Q: What does r2SCAN+rVV10 give for SbTe2Tl (No. 166)?
A: The density is 7.25 g/cm³, the energy above competing phases is -24 meV/atom and the cohesive energy is 2.78 eV/atom.
Experiment gives SbTe2Tl (R-3m) a density of 7.26 g/cm³.

Task: estimate the HSE06 result for AsBiS3 (No. 62).
Answer: calculated band gap 1.62 eV

Q: What does r2SCAN+rVV10 give for NbPdB (Cmcm)?
A: The volume is 12.4 Å³ per atom.

Q: What does r²SCAN give for PtSc7Mo12O48 (P1)?
A: The energy of formation is -2.52 eV per atom.

Q: What does r²SCAN give for the (4 0 1) In2Ti5 surface (No. 12)?
A: The surface energy is 1.67 J/m².

Task: estimate the HSE06 result for Mg3MoO6 (No. 146).
Answer: calculated least direct gap 4.03 eV

Q: What does r²SCAN give for CuKLu2S4 (No. 63)?
A: The binding energy of a hydrogen-like donor is 83.3 meV, the orbital radius of a hydrogen-like donor is 6.3 Å and the static permittivity that screens a point charge is 13.8.

Task: estimate the r²SCAN result for Er5P4S (No. 87).
Answer: volume 21.6 Å³ per atom

Q: What does r²SCAN give for the (1 1 0) Fe2GeMn surface (No. 225)?
A: The adsorption energy of whole NH3 in r2SCAN is -0.92 eV.

Q: What does r²SCAN give for the (10-10) AlN2Sc3 surface (No. 194)?
A: The work function is 3.09 eV.

Q: What does the study of a molecule's splitting in DFT (r2SCAN, on a path from the gas that only a learned potential relaxed) give for the (0 1 1) LuNiRu surface (No. 74) (remark: on (011))?
A: The barrier to splitting gaseous H2S in r2SCAN is 0.00 eV.

Q: What does r2SCAN+rVV10 give for melilite-type Ba2Ge2OS6Zn?
A: The shear modulus is 22 GPa and the Young's modulus is 57 GPa.

Task: estimate the r²SCAN result for Ca2IrSi (No. 11).
Answer: energy of formation -0.64 eV per atom

Task: estimate the a learned potential (on structures that it relaxed and DFT didn't) result for scheelite SrWO4 (I41/a) (ion: H, by: interstitial, directions: 3).
Answer: migration barrier for interstitial H in all three directions, by a learned potential 0.582 eV

Task: estimate the r²SCAN result for the (1 1 2) FeMn2Sn surface (No. 44) (remark: on the second side of (112), N next to Mn, H to Fe and Mn).
Answer: barrier to splitting adsorbed NH3 in r2SCAN 0.92 eV, barrier to splitting gaseous NH3 in r2SCAN 0.29 eV, energy of NH3's fragments side by side in r2SCAN -1.12 eV and transition-state energy for splitting NH3 in r2SCAN 0.287 eV

Q: What does HSE06 give for SbSiTe3 (R-3)?
A: The calculated band gap is 0.76 eV.
In experiments on it, the band gap is 0.6 eV (powder, optical absorption edge).

Q: What does r²SCAN give for the (3 1 0) Hf4N4Ta surface (No. 87)?
A: The work function is 2.74 eV.

Q: What does r²SCAN give for CoNi7Si8 (No. 2)?
A: The mean energy of a set of vacancies is 1.52 eV.

Task: estimate the r2SCAN+rVV10 result for GaSe3Y4 (No. 221).
Answer: net moment 0.00 μB per atom

Task: estimate the r²SCAN result for LaPb2Bi2 (Cmcm).
Answer: energy of formation -0.50 eV per atom

Task: estimate the r²SCAN result for Ni2P (No. 189).
Answer: bulk modulus 209 GPa

Task: estimate the r²SCAN result for the (10-10) NiAs-type AsTi surface.
Answer: surface energy 1.29 J/m²

Task: estimate the r2SCAN+U, for its lowest face result for huebnerite MnO4W.
Answer: surface energy 0.53 J/m² and ionisation energy of the face 6.04 eV

Q: What does r2SCAN+rVV10 give for half-Heusler IrSnTi?
A: The net moment is 0.32 μB per atom.

Task: estimate the the study of a defect (r2SCAN, against HSE06's band edges) result for a H_i center in AsMg2N3 (No. 36).
Answer: defect's formation energy in mid-gap, under the growth that favours it 1.23 eV

Task: estimate the r2SCAN+rVV10 result for Hf3Se4 (No. 214).
Answer: volume 21.4 Å³ per atom

Task: estimate the r²SCAN result for LaO4Y (No. 8).
Answer: density 5.71 g/cm³, energy above competing phases 29 meV/atom and cohesive energy 6.38 eV/atom

Q: What does HSE06 give for Ga2O12Se4Sr (No. 2)?
A: The calculated band gap is 5.81 eV.

Task: estimate the r2SCAN+rVV10 result for Li2O4Os (No. 2).
Answer: volume 10.3 Å³ per atom

Q: What does r2SCAN+rVV10 give for Ge3S2Te (No. 12)?
A: The shear modulus is 18 GPa and the Young's modulus is 44 GPa.

Q: What does r²SCAN give for alpha-AlCaF5 (No. 15)?
A: The energy of formation is -4.03 eV per atom.

Task: estimate the r2SCAN+rVV10 result for the (130) surface of HgCd2SeS2 (Imm2).
Answer: surface energy 0.54 J/m²